Calculated properties

At the PBEsol level, Si-site Ag (AgSi) in stishovite (SiO2) (space group P42/mnm) (1 in every 8 substituted) shows a calculated largest E_g near the Fermi energy of 3.477 eV and a calculated HOMO-LUMO energy gap ΔE_HL of 0.000 eV. In the lab, undoped SiO2 (P42/mnm) shows an optical gap of 8.75 eV (single crystal, 290 K, optical absorption threshold).

At the PBEsol level, SrTeO3 (space group P21/m) shows a compression modulus of 56 GPa.

At the rev-vdW-DF2 level, an isolated sheet of Bi2MnS4 (space group R-3m) (1-layer-thick film) shows a magnetic moment per atom of 0.71 μB per atom.

According to optB86b-vdW, a sheet of Mo3WS8 (remark: doubtful: it includes the strain energy of another functional's geometry) has a heat of formation of -0.97 eV per atom.

According to PBE+D3, O-site N (NO) (2-fold site) in Al2H3P3O9 (space group P63/m) (1 in every 18 substituted) (remark: doubtful: it includes the strain energy of another functional's geometry) has a substitution energy of 4.98 eV.

According to PBEsol, WTaGeSi3 (space group Amm2) has a lattice parameter a of 4.609 Å, a b of 4.610 Å and a c-axis lattice parameter of 8.049 Å.

According to PBEsol, a neutral vacancy on the Si sublattice (VSi) in PtHfSi (space group F-43m) (simulation box of 24 atoms) has a calculated largest E_g near the Fermi energy of 0.600 eV and a calculated HOMO-LUMO energy gap ΔE_HL of 0.000 eV.

According to HSE06, alpha-CsSO2F has a calculated band-gap energy of 6.23 eV.

According to r2SCAN, α-MoHg2O4 has a calculated band-gap energy of 1.85 eV.

According to PBEsol, Ga2CS (space group R3m) has an average electron effective mass of 0.31 m_0.

At the r2SCAN level, rocksalt TiC (space group Fm-3m) shows a Voigt-Reuss-Hill Poisson ratio ν_VRH of 0.205, a polycrystalline longitudinal elastic wave velocity v_l of 10.31 km s⁻¹, a v_t (polycrystal) of 6.279 km s⁻¹ and an elastic-constant Debye temperature T_D of 954.3 K. Measurements on it find a Poisson's ratio of 0.191 (NaCl type, 293 K), a longitudinal speed of sound of 10.12 km/s (ceramic, ultrasonic pulse-echo), a transverse speed of sound of 6.1 km/s (ceramic, 96% dense, pulse-echo ultrasonic) and a Debye temperature of 923 K.

At the PBE level, a (001)-oriented MnP-type WP surface (space group Pnma) (6.3 Å thick film) shows a specific surface energy of 2.17 J/m2.

At the HSE06 level, a (100)-oriented tetragonal WO3 surface (space group P4/ncc) (7.9 Å thick film) shows a calculated band-gap energy of 3.46 eV. In experiments on bulk WO3 (phase not stated), the band gap is 2.7 eV (indirect, approximate).

According to PBE, LuAlO3 (space group R-3c) has a heat of formation of -3.22 eV per atom.

At the PBE level, a neutral Si interstitial (Si_i) in SnSi3Ge4 (space group P3m1) (32-atom host supercell, chemical potentials taken from the elemental phases) (remark: doubtful: it includes the strain energy of another functional's geometry) shows an energy of formation of 1.71 eV.

According to r2SCAN, Ti2CSn MAX phase (+1.6% biaxial strain in the (0001) plane, indexed on the ordered cell) has a DOS within ~0.4 eV of E_F of 0.474 states/eV per atom.

At the optB88-vdW level, a (001)-oriented tetragonal WSi2 surface (3.9 Å thick film) shows a DOS within ~0.2 eV of E_F of 1.085 states/eV per atom.

At the revPBE+D3(BJ) level, ZnCdTe2 (space group I-42d) shows a heat of formation of -0.32 eV per atom.

At the r2SCAN level, a neutral vacancy on the C sublattice (VC) in Hf2CN (space group C2/m) (32-atom host supercell, chemical potentials taken from the elemental phases) shows an energy of formation of 2.28 eV.

According to r2SCAN, a neutral vacancy on the Th sublattice (VTh) in PbCl2-type ThO2 (simulation box of 24 atoms) has a mean outward relaxation of the nearest neighbours around the defect of 0.181 Å and a largest atomic shift in the host crystal of 0.480 Å.

At the PET-MAD-S 1.6 (machine-learned potential) level, the (110) surface of Li2PtGa (space group F-43m) (4.2 Å film) shows a specific surface energy of 0.85 J/m2.

According to PBE+D3, a (10-10)-oriented Al5GaN6 surface (space group P31m) (14.1 Å thick film) has an IP of 5.86 eV.

According to revTPSS, a (100)-oriented Pb5S4Se surface (space group C2/m) (6.2 Å thick film) has an IP of 4.67 eV.

At the HSE06 level, CaCdAsBr (space group P-6m2) shows a calculated E_g^dir of 0.569 eV.

According to PBEsol, the (100) surface of Ba2Mn2OSe2F2 (space group I4/mmm) (4.2 Å film) has an electron affinity of 3.60 eV.

At the PBEsol level, SnMg2GeN4 (space group Pc) shows a static dielectric constant of 9.9.

According to RPBE, a (010)-oriented SiC surface (space group Cm) (4.3 Å thick film) has an electron affinity of 4.56 eV. When SiC (6H, P63mc) is measured, the electron affinity is 3.45 eV.

At the PBEsol level, C16 CuAl2 shows an average volume per atom of 14.4 Å^3/atom. In the lab, CuAl2 (I4/mcm) shows a volume of 14.96 Å³/atom (diffraction).

According to PBE+D3(BJ), a sheet of 1T-HfSe2 (space group P-3m1) (2 layers) has an average nearest-neighbor distance of 2.669 Å, a geometric thickness (center to center of the outermost atoms) of 9.272 Å and an average spacing between adjacent layers of 6.104 Å.

At the PBE+D3(BJ) level, S-site I (IS) in Ga4TeSSe2 (space group P3m1) (1 in every 4 substituted) shows a lattice parameter a of 3.867 Å, a c-axis lattice parameter of 15.94 Å, an average distance from the dopant site to its 3 nearest neighbors of 2.810 Å and a relative change in mean atomic volume of 3.274 %.

According to PBE, a neutral vacancy on the N sublattice (v_N) (4-fold site) in V4ScN5 (space group P4/mmm) (30-atom host supercell, chemical potentials taken from the elemental phases) (remark: doubtful: it includes the strain energy of another functional's geometry) has an energy of formation of 2.75 eV.

At the PBE level, the (001) surface of galena (PbS) (space group Fm-3m) (8.9 Å film) shows an electron affinity of 3.38 eV. Experiment gives PbS (Fm-3m) an electron affinity of 4.6 eV (300 K).